Simulation summary

## Fe9Sn (space group P4/m)
DFT-r2SCAN results
largest atom-resolved magnetic moment: 2.92 μB
spontaneous magnetization: 2.19 T
absolute DOS spin polarization at EF: 41 %
energy of the lowest non-ferromagnetic order relative to the ferromagnetic state: 125 meV per magnetic atom

## FeAs2 (space group Pnnm)
DFT-r2SCAN results
formation energy per atom: -0.13 eV/atom
observed: formation enthalpy -44 kJ/mol (orthorhombic)

## GeRuO4 (space group Cmmm)
DFT (LDA) results
net magnetic moment μ: 0.00 μB per atom

## TaFe2Ru9Ga2Al4 (space group P-1), (111)-oriented surface
DFT-r2SCAN results
surface energy: 2.73 J m⁻²

## Mg2RuB6 (space group Pbam)
Meep, on r2SCAN results
wire-grid polarizer extinction ratio at 248 nm: 30.8 dB
transmittance of the wire-grid polariser at a wavelength of 248 nm: 45 %

## GaMoF6 (space group R-3)
r2SCAN+U+rVV10 results
remark: the magnetic order is undecided
largest atom-resolved magnetic moment: 1.77 μB
spontaneous magnetization: 0.00 T
energy of the lowest non-ferromagnetic order relative to the ferromagnetic state: 0.0 meV per magnetic atom

## silver aluminum disulfide (AgAlS2) (space group R3m)
r2SCAN+rVV10 results
mean atomic volume: 18.2 Å³ per atom
observed: AgAlS2 (P3m1): volume 18.14 Å³/atom (diffraction)

## TiV2Cu (space group P4/nmm), (001)-oriented surface
DFT-r2SCAN results
surface energy: 2.07 J m⁻²

## Au2Hg (space group Immm), (112) surface
r2SCAN+rVV10 results
surface energy: 0.89 J m⁻²

## ordered Ga0.2Al0.8N (space group Imm2)
DFT-r2SCAN results
B0: 208 GPa

## TiNb3 (space group Fm-3m)
DFT-r2SCAN results
mean atomic volume: 17.8 Å³ per atom

## Ag2AuIrS4 (space group Pbam), (110)-oriented surface
DFT-r2SCAN results
surface energy: 0.61 J m⁻²

## Lu2Ir5InB2 (space group P4/mbm)
DFT-PBEsol results
density: 16.69 g/cm3
decomposition energy ΔEd (compound minus competing phases): -51 meV atom⁻¹
electronic density of states at the Fermi level N(EF): 0.22 per eV per atom

## TlPbF3 (space group Pnma), (010)-oriented surface
r2SCAN+rVV10 results
surface energy: 0.16 J m⁻²

## NaSc2B2O2 (space group R-3m), spin-orbit: if heavy
DFT-r2SCAN results
electrical resistivity due to phonon scattering at 300 K in the direction of highest conductivity (r²SCAN plus any spin-orbit coupling correction): 75.82 uOhm cm
resistivity along the most resistive direction divided by that along the least resistive (r²SCAN, any spin-orbit correction included): 14.34
phonon-limited resistivity at 77 K from the Ziman formula (r2SCAN, including any spin-orbit correction): 6.10 uOhm cm
temperature coefficient of resistivity (TCR) due to electron-phonon scattering at 300 K: 0.470 % per K
Drude relaxation time at 300 K (r2SCAN, with any spin-orbit correction): 10.0 fs
unscreened plasma frequency (r2SCAN, spin-orbit corrected where applicable): 2.11 eV

## BaHg2ZnTe4 (space group I-42m)
r2SCAN+rVV10 results
formation energy per atom: -0.67 eV/atom